First-principles data

compound & symmetry & case & method & result & observed \\
\hline
Ag3VO4 & C2/c & - & HSE06 & theoretical smallest direct gap 2.43 eV & - \\
BaSb & P-62m & - & r2SCAN+rVV10 & crystal density 5.02 g/cm³; formation energy with respect to competing phases 2 meV atom⁻¹; cohesive energy 3.73 eV per atom & - \\
FeRhO3 & R3c, #161 & - & r2SCAN+U & crystal density 6.61 g/cm³ & - \\
Mg2CdAsAt3 & Pmm2 & - & r2SCAN+rVV10 & net spin moment 0.0 μB per atom & - \\
PtAuPb & Cmcm & - & r2SCAN & E_f -0.1 eV per atom & - \\
Li3MgNbO5 & Cm, #8 & - & r2SCAN+U & E_f -2.8 eV per atom & - \\
Li2PtGa & F-43m, #216 & - & r2SCAN+rVV10 & crystal density 8.61 g/cm³; formation energy with respect to competing phases -47 meV atom⁻¹; cohesive energy 3.76 eV per atom; density of states at the Fermi energy 0.32 per eV per atom & - \\
Cs2FeVBr6 & Fm-3m & - & r2SCAN+U & atomic volume 31 Å³ per atom & - \\
Rb2TlReO6 & Fm-3m, #225 & - & r2SCAN & atomic volume 14 Å³ per atom & - \\
MnP & P213, #198 & no spin & PBE & crystal density 6.29 g/cm³; cohesive energy 4.21 eV per atom & MnP (Pnma): density = 5.706 g/cm³ (X-ray) \\
Rb2CuNiF6 & P4/mbm, #127 & - & r2SCAN+U & crystal density 4.92 g/cm³ & - \\
GeO2 & R3, #146 & - & HSE06 & theoretical E_gap 5.8 eV & GeO2 (rutile, P42/mnm): band gap = 4.68 eV (10 K, optical absorption) \\
Be2ScF7 & Pa-3, #205 & - & PBE0 & net spin moment 0.0 μB per atom & - \\
half-Heusler TaFeSb & - & - & r2SCAN+rVV10 & compression modulus 195 GPa & - \\
Eu3SBr4 & Amm2, #38 & - & r2SCAN+rVV10 & crystal density 5.53 g/cm³; formation energy with respect to competing phases 115 meV atom⁻¹; cohesive energy 4.28 eV per atom & - \\
Yb5Ag3 & I4/mcm, #140 & - & r2SCAN & crystal density 9.07 g/cm³; formation energy with respect to competing phases 2 meV atom⁻¹; cohesive energy 2.63 eV per atom; density of states at the Fermi energy 0.97 per eV per atom & density = 8.41 g/cm³ (Cr5B3 type, X-ray density, X-ray diffraction) \\
RbLi3Br4 & I-42m & - & r2SCAN & atomic volume 28 Å³ per atom & - \\
SrCeN2 & P4/nmm, #129 & - & HSE06 & theoretical E_gap 1.2 eV & - \\
KPS3 & Immm, #71 & - & r2SCAN & atomic volume 27 Å³ per atom & - \\
YCu3Te3 & R-3, #148 & - & r2SCAN+rVV10 & rigidity modulus 16 GPa; Young's modulus of elasticity 44 GPa & - \\
Th6O6Te5Cl2 & I4mm & - & r2SCANh & Eg (r2SCANh) 0.90 eV & - \\
ZnNiF6 & R-3, #148 & - & r2SCAN+U & net spin moment 0.0 μB per atom & - \\
Rb2Sn2BrF5 & Cm, #8 & - & HSE06 & atomic volume 27 Å³ per atom & - \\
NaBe4O4 & P-6m2 & - & r2SCAN+rVV10 & net spin moment 0.0 μB per atom & - \\